TaB (Cmcm), +4.5% shear strain between [100] and [010] / HSE03 / lowest Γ-point phonon frequency excluding acoustic modes (imaginary reported as negative): 165.1 cm-1
Be2HgS2Se (R3m, no. 160) / MVS / harmonic mean of the directional hole effective masses: 0.523 m_e
CaMg3 (Fm-3m, no. 225) / rSCAN / V/N: 26.1 Å³/atom
Ag2La4O (I4/mmm, no. 139) / DFT-HSE06 (remark: without LO-TO splitting) / maximum zone-center phonon frequency (no LO-TO splitting): 320 cm-1
Al3PtTi2 (R-3m, no. 166) / DFT-PBEsol / N(E) within ~0.2 eV of E_F: 0.948 states/eV per atom / isotropic shear modulus μ (Hill approximation): 95.72 GPa / isotropic Young's modulus in the Voigt–Reuss–Hill (VRH) scheme: 236.2 GPa / elastic modulus C11: 260.1 GPa / elastic modulus C12: 70.30 GPa / elastic modulus C13: 92.42 GPa
ordered Ba0.75Ca0.25Te (Cmmm, no. 65), biaxially strained by +2% in the (001) plane, cell otherwise fixed / DFT-HSE06 / calculated direct band gap: 2.347 eV
ZnPt5 (Cmmm, no. 65) / DFT-PBEsol / N(E) within ~0.2 eV of E_F: 0.830 states/eV per atom / isotropic shear modulus μ (Hill approximation): 82.42 GPa / isotropic Young's modulus in the Voigt–Reuss–Hill (VRH) scheme: 223.7 GPa / Poisson's ratio (Voigt–Reuss–Hill average): 0.357 / longitudinal wave velocity of the polycrystalline aggregate: 4.345 km s⁻¹ / shear sound speed (polycrystalline): 2.051 km s⁻¹
GeBiTe3 (R-3, no. 148), uniaxial [1-100] strain of +1.5% / HSE06+D3(BJ) / V/N: 31.4 Å³/atom
CsNO3 (R32) / DFT (LDA) / V/N: 20.8 Å³/atom [measured: CsNO3 (P31): volume = 17.70 Å³/atom (diffraction)]
Sn4YSr (I-4m2, no. 119) / DFT-r2SCAN / V/N: 30.6 Å³/atom
Ag2SiSe3 (P2_1/c, no. 14) / DFT-PBEsol / electron effective mass m*: 0.13 m_e
ordered Al0.5Ga0.5P0.25As0.25Sb0.5 (Amm2, no. 38) / DFT-r2SCAN / electron effective mass m*: 0.15 m_e
Mg6NPSb2 (Fm-3m, no. 225), in the Mg6NPBi2 lattice / DD-r2SCANH / calculated electronic band gap: 1.40 eV
ordered In0.75Ga0.25P0.75Sb0.25 (Pmm2, no. 25) / DFT-HSE06 / shear sound speed (polycrystalline): 2.644 km s⁻¹ / θ_D from elastic constants: 294.7 K
ordered Ba0.25Sr0.5Ca0.25O (Cmmm, no. 65), (001)-plane biaxial strain: -2.4% / B3LYP / calculated direct band gap: 4.665 eV
ordered Cd0.25Hg0.75S (R3m, no. 160), pressure: 0.5 GPa / DFT-HSE06 / calculated direct band gap: 0.710 eV